cesium platinum nickel fluoride (CsPtNiF5) in Imma | PBE+U | net moment: 0.00 μB/atom
L12 PdCu3 | GGA-PBE | volume: 12.9 Å³/atom; vs experiment: volume 12.56 Å³/atom (diffraction)